Calculated properties

PBE predicts that Sb substituting for Ge in Cd2Zn2SiGeS8 (C2/m) (1 in 4) has an energy of substitution of 0.17 eV. PBEsol gives rhombohedral AgBiO₂ (silver bismuth oxide) (R3̄m, #166) (remark: doubtful) a reciprocal of the direction-averaged inverse hole effective mass of 1.449 m_0. r2SCAN+rVV10 gives In(Sn) in ilmenite-type magnesium metastannate (R3̄, #148) (1 in every 8 substituted) a total spin moment per cell of 1 Bohr magnetons and a highest spin moment of any atom of 0.106 Bohr magnetons. GFN1-xTB (tight binding) gives zinc-blende indium arsenide (F4̄3m, #216) a V/N of 28.2 Å³/atom. Measurements on it find a volume of 27.79 Å³/atom (diffraction). PBE gives orthorhombic ordered Cd₀.₅Hg₀.₅S(100) surface (Pca2₁, #29) (10.8 Å thick) an ionization potential (IP) of 5.79 eV. PBE predicts that the (112̄0) facet of hexagonal TiNbN₂ (titanium niobium nitride) (P6̄m2, #187) (7.4 Å thick) has a surface energy γ of 2.60 J/m2. PBEsol predicts that orthorhombic ordered PdGe₀.₅Si₀.₅(100) surface (Pmn2₁, #31) (3.5 Å thick) has a WF of 4.77 eV. PBE gives N(C) (site 2 of 4) in monoclinic Ta₅Nb₂C₇ (tantalum niobium carbide) (C2/m, #12) (dopant: N, 14.3%) a N(E) within ~0.4 eV of EF of 0.331 states/eV per atom.